First-principles data

Crystal  Symmetry  System  Method  Remark  Result  experiment
L12 Fe3Pt  #221  -  LDA  -  density of states within about 0.4 eV of the Fermi level 1.397 states/eV per atom; spin polarisation near the Fermi level -25.73 %; largest spin moment on one atom 2.607 μB  ordered moment = 2.7 μB (for Fe)
Ag4SnSb  #123  -  LDA  -  lowest optical phonon at the zone centre (negative if imaginary) 53.72 cm⁻¹  -
Mo3S2SeTe3  #8  at 4 GPa  PET-OMAD-S+D3(BJ) (machine-learned potential)  -  lowest optical phonon at the zone centre (negative if imaginary) 88.88 cm⁻¹  -
CaVZnF6  #149  -  PBEsol+DMFT  -  largest lasting moment of a d shell in the paramagnet 2.994 μB; largest instantaneous moment of a d shell 3.020 μB  -
BaSr2PbSb2O  I4mm  -  r2SCAN0+SOC  -  calculated band gap 1.53 eV  -
InGa5AlSb7  #160  -  r²SCAN  -  formation energy -0.22 eV per atom  -
HfZr3Ta4N4  #107  -  r²SCAN  -  lowest optical phonon at the zone centre (negative if imaginary) 112.9 cm⁻¹  -
Ge2S3Te  Pm  -  PET-OMat-S (machine-learned potential)  doubtful: it includes the strain energy of another functional's geometry  formation energy -0.09 eV per atom  -